Computed values

ordered Zr1.25Ti0.75CdAu in #6 was studied in PET-OMat-S (machine-learned potential), where its volume equals 20.1 Å³ per atom.

Pb5S3Se2 in C2/m was studied in GGA-PBEsol, where its volume equals 26.8 Å³ per atom.

Ti8MoWRh6 in I4/mmm was studied in PET-MAD-S 1.6 (machine-learned potential), where its volume equals 15.1 Å³ per atom.

Hf3VN in #63 was studied in GGA-PBEsol, where its volume equals 16.1 Å³ per atom.

ordered MoSSe0.5Te0.5 in #6 was studied in r2SCAN+D3(BJ), where its volume equals 20.5 Å³ per atom.

Within GGA-PBEsol, FePd2Se2 in Ibam is found to have a volume of 15.3 Å³ per atom.

Within r²SCAN, Ta4AlGe in #97 is found to have a volume of 16.8 Å³ per atom.

ordered In0.5Al0.5S in #140 was studied in DFT-LDA, where its volume equals 21.5 Å³ per atom.

BaSrBiCl in #8 was studied in GGA-PBEsol, where its volume equals 36.5 Å³ per atom.

Rh3Al in #59 was studied in r²SCAN, where its volume equals 13.7 Å³ per atom.

Pt2NiZn in #139 was studied in GGA-PBEsol, where its volume equals 13.4 Å³ per atom.

SrMgAg in #62 was studied in r²SCAN, where its volume equals 27.8 Å³ per atom.

Cu2SiSe3 in #9 was studied in r²SCAN, where its volume equals 20.7 Å³ per atom.

Within GGA-PBEsol, Zr8N2O3 in C2/m is found to have a volume of 14.5 Å³ per atom.

Within vdW-DF-cx, fergusonite yttrium niobate in #15 is found to have a volume of 12.2 Å³ per atom. Measurements on it find a volume of 12.36 Å³/atom (diffraction).

Within DFT-LDA, MgPt3O8 in #166 is found to have a volume of 11.3 Å³ per atom.